Computed values

When FeCu (#166) is calculated with DFT (PBE), the electronic density of states near the Fermi level (within about 0.2 eV) is 0.805 states/eV per atom, the average v<sub>F</sub> is 3.929 10⁵ m/s, the electron spin polarization in an energy window around E<sub>F</sub> is -50.98 % and the maximum spin magnetic moment on a single atom is 2.497 μ_B. Experiment gives Fe0.5Cu0.5 (alloy, Fm-3m) an ordered moment of 2.35 μB (for Fe, low-temperature saturation magnetization).
When P replacing S in Cu<sub>3</sub>AuOS (#160) (substitution level 1/4) is calculated with DFT (PBE), the ΔE<sub>sub</sub> is 1.0 eV.
We ran rev-vdW-DF2 on rock-salt barium oxide(001) surface (#225) (slab thickness = 16.8 Å) (remark: doubtful: it includes the strain energy of another functional's geometry) and found that its γ<sub>surf</sub> is 0.5 J/m2.
When the (100) surface of Ag3In (C2/m) (10.1 Å film) is calculated with r2SCAN meta-GGA (remark: doubtful), the electronic density of states near the Fermi level (within about 0.2 eV) is 0.280 states/eV per atom.
When Zr replacing Na in Th<sub>3</sub>Na (#221) (substitution level 1/8) is calculated with DFT (PBEsol), the electronic density of states near the Fermi level (within about 0.4 eV) is 1.460 states/eV per atom.
We ran r2SCAN meta-GGA on a neutral C interstitial in MoSiC2 (P3m1) (32-atom cell, from the pure elements) and found that its defect formation enthalpy ΔH<sub>f</sub> is 1.9 eV.
We ran r2SCAN meta-GGA on Rh replacing Ir in IrTiO<sub>4</sub> (#65) (substitution level 1/4) and found that its lattice parameter a is 6.426 Å, its unit cell dimension b is 6.463 Å, its lattice constant c is 3.053 Å, its average bond length at the dopant site (6 nearest neighbors) is 1.990 Å and its change in cell volume per atom is -0.313 %.
We ran HSE06@PBE on AlInPSb(11-20) surface (#160) (slab thickness = 10.8 Å) and found that its electron affinity χ is 3.9 eV.